compound & symmetry & case & theory & remark & computed band gap Eg [eV] & lab value \\
\hline
LaLuO3 & P3m1 & -2.4% biaxial strain in the (0001) plane & GW (G0W0@PBE) & doubtful: the result may have an error that comes from the set-up or the analysis & 4.58 & LaLuO3 (Pnma): optical gap = 5.6 eV (at an unstated temperature, on a single crystal) \\